First-principles data

We ran MACE-MPA-0 (machine-learned potential) on Bi2Sb2Se3Te3 (space group Pm) and found that its shear modulus (VRH average) is 6.80 GPa, its VRH Young's modulus is 18.45 GPa, its ν (Hill average) is 0.357, its polycrystalline longitudinal elastic wave velocity vl is 2.155 km/s, its transverse wave speed cT in a polycrystalline solid is 1.016 km/s and its elastic Debye temperature θD is 106.9 K.

When Co2NiSi5Ti (space group P3m1) ([11-20] axis strained uniaxially by +1.6%) is calculated with r²SCAN, the atomic volume is 13 Å³/atom.

When GeHf2Ru (space group P2_1/m) is calculated with SevenNet-0 (machine-learned potential), the lowest q = 0 optical phonon frequency ν_opt (minus sign if imaginary) is 50.95 cm^-1.

We ran r²SCAN+D3(BJ) on bismuth oxide fluoride (BiOF) (space group R-3m) and found that its atomic volume is 15 Å³/atom. Experiment gives BiOF (P4/nmm) a volume of 14.57 Å³/atom (diffraction).

We ran HSE06 on Ge3NbO8 (space group Cmmm) (on the lattice of Hf3NbO8) and found that its density of states N(E) averaged over approximately EF ± 0.4 eV is 0.135 states/eV per atom.

We ran HSE06 on MnNa2S2 (space group Ibam) (remark: not the ground state) and found that its highest spin magnetic moment among all atomic sites is 4.438 Bohr magnetons.

When HHoS (space group P-6m2) is calculated with PBEsol+SOC, the net magnetization is 1.3 μB/atom.

When S6Sn2Te (space group P-31m) is calculated with MACE-MPA-0+D3(BJ) (machine-learned potential), the lowest q = 0 optical phonon frequency ν_opt (minus sign if imaginary) is 67.10 cm^-1.

When Ag2GeO4Pb (space group I222) (pressure: 8 GPa) is calculated with mTASK, the mh* (harmonic average over directions) is 0.871 mₑ.

When RaAgSF (space group P4/nmm) (+3% uniaxial strain along [001]) is calculated with TASK, the mh* (harmonic average over directions) is 1.046 mₑ.

When BiBrPo (space group P3m1) is calculated with r²SCAN+D3(BJ), the enthalpy of formation is -0.6 eV atom⁻¹.

When Cd4Cs2KP4Rb (space group C2/m) ((010)-plane biaxial strain: -2%) is calculated with PET-OMat-S (machine-learned potential), the atomic volume is 31 Å³/atom.

We ran PBEsol on ordered Ta0.5Nb0.5Co2 (space group P-6m2) and found that its atomic volume is 12 Å³/atom.

When CoNiO4Zn (space group Imma) (pressure: 10 GPa) is calculated with PET-OMat-S (machine-learned potential), the atomic volume is 9 Å³/atom.

When GeIn4Ti5 (space group P4/mmm) is calculated with MACE-MPA-0 (machine-learned potential), the shear modulus (VRH average) is 47.71 GPa, the VRH Young's modulus is 124.0 GPa, the elastic tensor component C11 is 165.1 GPa, the elastic tensor component C12 is 58.65 GPa, the elastic tensor component C13 is 82.60 GPa and the elastic tensor component C33 is 151.0 GPa.

We ran r²SCAN on Ge2NiSr (space group Cmcm) and found that its enthalpy of formation is -0.6 eV atom⁻¹.

We ran PBEsol+DMFT on Co3Ge2 (space group R-3m) and found that its largest screened d-shell local moment in the paramagnetic phase is 0.282 Bohr magnetons, its maximum instantaneous local moment of a d shell is 1.417 Bohr magnetons and its quasiparticle mass enhancement 1/Z is 1.544.

We ran r²SCAN on NiSiV (space group P6_3/mmc) and found that its atomic volume is 12 Å³/atom.

We ran r²SCAN on Sc2PdSb3 (space group P-4m2) (remark: doubtful) and found that its density of states N(E) averaged over approximately EF ± 0.2 eV is 0.569 states/eV per atom.

We ran r²SCAN+D3(BJ) on C20H20F6O4PS12 (space group P-1) ([010] axis strained uniaxially by +1.5%) and found that its density of states N(E) averaged over approximately EF ± 0.4 eV is 0.068 states/eV per atom.

We ran PET-OMat-S (machine-learned potential) on Ce2Pt4Sn3Zn (space group P-4m2) and found that its atomic volume is 22 Å³/atom.

When CHf2 (space group P-3m1) (keeping the Nb2C lattice) is calculated with PBEsol, the density of states N(E) averaged over approximately EF ± 0.2 eV is 0.525 states/eV per atom and the mean carrier speed at the Fermi energy is 3.496 10⁵ m/s.

When As2SnSr2 (space group Immm) is calculated with RPA@r²SCAN, the enthalpy of formation is -0.9 eV atom⁻¹.

When C4H5N3Se (space group P-1) (at 1.5 GPa) is calculated with r²SCAN+D3(BJ), the largest N–ligand distance in the first coordination shell is 1.318 Å and the change in cell volume is -8.873 %.